Calculated properties

## hexagonal Zr$_2$S in No. 194
DFT-HSE06 results
remark: without LO-TO splitting
highest zone-center phonon: 330 cm-1

## cubic Ba$_6$In$_2$ON in No. 225
DFT-PBEsol results
transverse speed of sound in a polycrystal: 1.763 km/s
elastic Debye temperature: 183.6 K

## tetragonal ordered PbS$_{0.25}$Se$_{0.5}$Te$_{0.25}$ in No. 123, -0.5% biaxial strain parallel to (001)
PET-MAD-S 1.6 (machine-learned potential) results
lowest optical phonon at the zone centre (negative if imaginary): -62.64 cm⁻¹

## rhombohedral TiTa$_4$ in No. 166
DFT-r2SCAN results
lattice constant a: 4.661 Å
lattice constant c: 14.21 Å
density: 14.38 g/cm³
mean distance to the nearest neighbour: 2.810 Å
shortest distance from Ta to its first shell of neighbours: 2.800 Å
longest distance from Ta to its first shell of neighbours: 2.872 Å

## cubic Ba$_2$AlAsO$_6$ in No. 225
DFT-PBEsol results
Poisson's ratio (Hill average): 0.237
longitudinal speed of sound in a polycrystal: 6.760 km/s
transverse speed of sound in a polycrystal: 3.966 km/s
elastic Debye temperature: 576.9 K

## monoclinic Cu$_4$ZnAl in No. 12, (100)-plane biaxial strain: +1.5%, cell clamped out of plane
DFT-PBEsol results
remark: without LO-TO splitting
highest zone-center phonon: 294 cm-1

## tetragonal TiRh$_2$Ga in No. 139
DFT-r2SCAN results
volume: 14.0 Å³/atom

## tetragonal MgAu$_5$As in No. 123
r²SCAN+D3(BJ) results
formation energy: -0.13 eV/atom

## monoclinic AgPbAlTe$_3$ in No. 8, in the unit cell of AgCdAlTe$_3$
DFT-PBEsol results
remark: without LO-TO splitting
highest zone-center phonon: 356 cm-1

## LaCdSi in Cmcm
DFT-HSE06 results
density of states within about 0.4 eV of the Fermi level: 0.535 states/eV per atom

## monoclinic ordered LiSn$_{0.5}$Ge$_{0.5}$Se$_2$ in No. 8
DFT-PBEsol results
remark: doubtful
hole mass (harmonic mean over directions): 0.442 m_e

## rhombohedral Sr$_2$Pd$_3$Ge in No. 166
HSEsol results
volume: 19.8 Å³/atom

## orthorhombic Sc$_2$YN$_3$ in No. 71
DFT-PBEsol results
bulk modulus: 194 GPa

## orthorhombic Ga$_2$Al$_2$N$_3$P in No. 35, +1% biaxial strain parallel to (001)
DFT-r2SCAN results
lowest optical phonon at the zone centre (negative if imaginary): 159.5 cm⁻¹

## Sr2CdCu in R3m
DFT-r2SCAN results
density: 4.069 g/cm³
mean distance to the nearest neighbour: 3.002 Å
lattice constant a: 4.580 Å
lattice constant c: 23.67 Å
mean distance from the Cd site to its 3 nearest neighbours: 2.644 Å

## rhombohedral ordered PbSnS$_{1.5}$Se$_{0.5}$ in No. 166, -4.5% [0001] uniaxial strain
DFT (LDA) results
volume: 24.4 Å³/atom

## cubic MgScIrGe in No. 216
TASK results
electron effective mass: 0.29 m_e

## Pd2AgB in R3m
DFT (LDA) results
density of states within about 0.2 eV of the Fermi level: 0.244 states/eV per atom
mean Fermi velocity: 7.448 10⁵ m/s

## orthorhombic Rb$_3$K$_3$OTe$_2$ in No. 42
DFT-PBEsol results
bulk modulus: 13 GPa

## rhombohedral GaAl$_6$Sb$_4$As$_3$ in No. 160
SevenNet-0 (machine-learned potential) results
elastic constant C44: 18.52 GPa
Poisson's ratio (Hill average): 0.326
Vickers hardness (empirical estimate): 3.139 GPa
longitudinal speed of sound in a polycrystal: 4.416 km/s
transverse speed of sound in a polycrystal: 2.246 km/s
elastic Debye temperature: 249.3 K

## trigonal TiZr$_2$MoN$_4$ in No. 156, in the unit cell of TiNb$_2$MoN$_4$
DFT-HSE06 results
magnetic moment: 0.21 μB/atom

## orthorhombic Ta$_5$Al in No. 65
r²SCAN-L results
density of states within about 0.2 eV of the Fermi level: 0.979 states/eV per atom

## monoclinic Cu$_2$CdSiS$_2$Te$_2$ in No. 5, uniaxial [001] strain of +2%, laterally clamped
r²SCAN+D3(BJ)-ATM results
energy relative to the unstrained cell: 2.581 meV/atom
uniaxial stress, positive in tension: 1.785 GPa

## orthorhombic Sr$_2$Cd$_3$O$_5$ in No. 71, in the unit cell of Sr$_2$Zn$_3$O$_5$
DFT (LDA) results
density of states within about 0.2 eV of the Fermi level: 0.134 states/eV per atom

## BaOBr in C2/m
rVV10 results
volume: 25.9 Å³/atom

## cubic V$_3$PtN in No. 221
DFT-PBEsol results
resistivity at 300 K: 28.3 μΩ cm

## Pb4Te2Br3Cl in Cm
r²SCAN+rVV10 results
volume: 34.2 Å³/atom

## trigonal RbLiSnCl$_6$ in No. 149, under 1 GPa
DFT-r2SCAN results
lattice constant a: 6.444 Å
lattice constant c: 7.108 Å
density: 2.753 g/cm³
mean distance to the nearest neighbour: 2.538 Å
shortest distance from Sn to its first shell of neighbours: 2.446 Å
longest distance from Sn to its first shell of neighbours: 2.446 Å

## SrIrZn2 in R3m
HSE12s results
density of states within about 0.2 eV of the Fermi level: 0.351 states/eV per atom
mean Fermi velocity: 5.341 10⁵ m/s
shear modulus (Hill average): 23.49 GPa
Young's modulus (Hill average): 62.70 GPa
elastic constant C11: 135.2 GPa
elastic constant C12: 77.42 GPa

## tetragonal platinous sulfide in No. 131
GFN1-xTB (tight binding) results
remark: doubtful: it relaxed to a cell whose proportions differ from the given one's by over 8%
volume: 18.6 Å³/atom
experiment: volume 18.36 Å³/atom (diffraction)

## tetragonal Hg$_2$AgInSe$_4$ in No. 121
PET-OMAD-S (machine-learned potential) results
bulk modulus: 51 GPa

## Ca4N2ClI in P-6m2
MACE-MPA-0+D3(BJ) (machine-learned potential) results
shear modulus (Hill average): 35.47 GPa
Young's modulus (Hill average): 88.23 GPa
elastic constant C11: 120.5 GPa
elastic constant C12: 40.99 GPa
elastic constant C13: 24.72 GPa
elastic constant C33: 99.74 GPa